Calculated properties

| crystal | symmetry | case | theory | remark | result | experiment |
|---|---|---|---|---|---|---|
| tetragonal Sr<sub>3</sub>Ag<sub>2</sub>O<sub>6</sub> | I4/mmm, #139 | - | HSE06 hybrid DFT | - | calculated electronic band gap 0.00 eV | - |
| monoclinic Nd<sub>2</sub>Er<sub>3</sub>Te<sub>6</sub> | C2/m, #12 | (1 3 1)-oriented surface | r2SCAN+rVV10 | - | workfunction 3.26 eV | - |
| chalcopyrite BeSnP<sub>2</sub> | - | (2 1 1)-oriented surface | r2SCAN meta-GGA | may be polar | E<sub>surf</sub> 1.03 J/m^2 | - |
| chalcopyrite copper gallium ditelluride | I-42d, #122 | bands: hse06, direction: fastest, kelvin: 300, field: 20, length: 50, height: 0.45, screening: 0.0275 | ensemble Monte Carlo (on r2SCAN's valleys corrected by HSE06, with an input set by hand) | with an input chosen by hand | peak drift velocity v<sub>p</sub> of electrons 1.42 10⁷ cm/s; field E at which electron v<sub>d</sub> reaches 90% of v<sub>max</sub> 8.4 kV/cm; threshold field E<sub>th</sub> for peak electron velocity 11 kV/cm; (v<sub>peak</sub> − v<sub>d</sub>(2E_peak))/v<sub>peak</sub> for electrons 30 %; electron drift velocity v<sub>d</sub> at E = 20 kV/cm 1.071 10⁷ cm/s; average electron energy at 20 kV/cm 0.370 eV | - |
| δ-Pd<sub>2</sub>Al<sub>3</sub> | - | - | r2SCAN meta-GGA | - | volume per atom 15.9 Å³/atom | - |
| tetragonal perovskite strontium hafnium oxide | - | - | r2SCAN meta-GGA | - | high-frequency dielectric constant ε<sub>∞</sub> (r2SCAN) 4.08 | - |
| wurtz-stannite AgCd<sub>2</sub>GaS<sub>4</sub> | - | - | HSE06 hybrid DFT | - | calculated electronic band gap 2.23 eV | band gap 2.28 eV (single crystal, 297 K, optical absorption edge) |
| Er2TeSe | R3m | - | r2SCAN+rVV10 | - | visible light transmittance of a film 10 nm thick 51 %; −Re(ε)/Im(ε) at a wavelength of 633 nm 0.35; reflectance at 633 nm 57 %; variation of reflectance R with polarisation at 633 nm 7 points | - |
| orthorhombic Ca<sub>3</sub>Ga<sub>4</sub>O<sub>9</sub> | Cmm2, #35 | - | r2SCAN+rVV10 | - | net magnetic moment μ 0.00 μB/atom | - |
| tetragonal NdZnGa<sub>3</sub> | I4mm, #107 | (1 0 0)-oriented surface | r2SCAN meta-GGA | - | workfunction 4.03 eV | - |
| orthorhombic SiSe (silicon monoselenide) | Cmc2<sub>1</sub>, #36 | - | Boltzmann equation in r2SCAN+rVV10 | - | mean relative phonon linewidth at 300 K (BTE, r2SCAN) 1.37 % | - |
| triclinic Ag<sub>2</sub>HgSnTeS<sub>3</sub> | P1, #1 | - | HSE06 hybrid DFT | - | calculated electronic band gap 0.94 eV | - |
| monoclinic Cu<sub>2</sub>SiTe<sub>2</sub>Se | Cc, #9 | (0 1 0)-oriented surface | r2SCAN+rVV10 | - | VBM depth below vacuum 5.01 eV | - |
| monoclinic Na<sub>2</sub>Sb<sub>4</sub>O<sub>7</sub> | C2/c, #15 | - | r2SCANh | - | static dielectric constant 14.3 | - |
| rhombohedral Hf<sub>5</sub>Ga<sub>2</sub>C<sub>3</sub> | R-3m, #166 | - | the bands' velocities (r2SCAN, with PBEsol's spin-orbit correction) | - | r2SCAN plasma frequency 3.91 eV | - |
| rhombohedral DyAgO<sub>2</sub> | R-3m, #166 | - | r2SCAN meta-GGA | - | maximum directional lattice thermal conductivity at 300 K from the Boltzmann transport equation with r2SCAN 13.08 W m-1 K-1 | - |